formula, space group, system, experiment, functional, remark, result
rhombohedral Br1 Cl1 Ni1, #160, -, -, rev-vdW-DF2, -, cell volume per atom 21.3 A^3/atom
TiHfS4, P-3m1, -, -, GGA-PBE, -, "theoretical direct gap Eg,dir 0.389 eV"
Pd5NiGe3, Amm2, "-2.4% biaxial strain in the (001) plane, other dimensions held", -, r2SCAN meta-GGA, -, density of states within about 0.2 eV of the Fermi energy 0.216 states/eV per atom; E(ε) − E(0) 20.78 meV per atom; half-trace of the in-plane stress tensor (compression negative) -10.01 GPa
rhombohedral Ga1 Mg1 O4 Sc1, #160, -, -, r2SCAN meta-GGA, -, electron effective mass 0.44 m_e
cubic Al1 Ge2 O6 Ta1, #225, at a pressure of 4 GPa, -, PBE0@PBE, -, "theoretical direct gap Eg,dir 3.796 eV"
2H-zinc(II) sulfide, -, starting from the wurtzite structure, bulk modulus 76 GPa (single crystal), GGA-PBEsol, -, bulk modulus B0 79 GPa
monoclinic ordered SrGa1.5Al2.5, #3, at a pressure of 1 GPa, -, GGA-PBEsol, -, longest Sr–neighbour distance in the first coordination sphere 3.563 Å; volume change -1.654 %
cubic Cl6 Cs2 Ga1 Tl1, #225, -, -, SevenNet-0 (machine-learned potential), -, formation energy from the elements -1.56 eV atom⁻¹
trigonal B1 N6 Sc3 Y2, #156, -, -, GGA-PBEsol, -, formation energy from the elements -1.34 eV atom⁻¹
rhombohedral ordered Cd0.5Zn0.5Se0.5Te0.5, #160, (10-10) plane strained biaxially by -2.4%, -, PET-OMat-S (machine-learned potential), -, cell volume per atom 28.9 A^3/atom
hexagonal S2 Sn1 Zn1, #187, -, -, rev-vdW-DF2, -, cell volume per atom 27.3 A^3/atom
Ga3 In3 Se4 Te2, -, two-dimensional crystal, -, rev-vdW-DF2, -, E_vac − E_CBM 4.56 eV
orthorhombic Al5 In1 P6, #25, -, -, GGA-PBEsol, -, orientationally averaged effective hole mass (harmonic average) 0.446 m_e; arithmetic mean of the Voigt and Reuss shear moduli 43.13 GPa; VRH Young's modulus 110.4 GPa; Voigt-Reuss-Hill Poisson ratio ν_VRH 0.279; estimated Vickers hardness (empirical correlation) 6.513 GPa
monoclinic ordered NbAs0.25P0.75, #8, -, -, DFT-LDA, doubtful: it includes the strain energy of another functional's geometry, total energy with respect to the C2-ordered phase -6.835 meV per atom
2H delafossite copper(I) gallium oxide, -, -, CuGaO2 (R-3m): volume 11.32 Å³/atom (diffraction), GGA-PBEsol, -, cell volume per atom 10.9 A^3/atom
orthorhombic Hf1 O6 Si2, #21, -, -, HSE06@PBE, -, "theoretical direct gap Eg,dir 7.021 eV"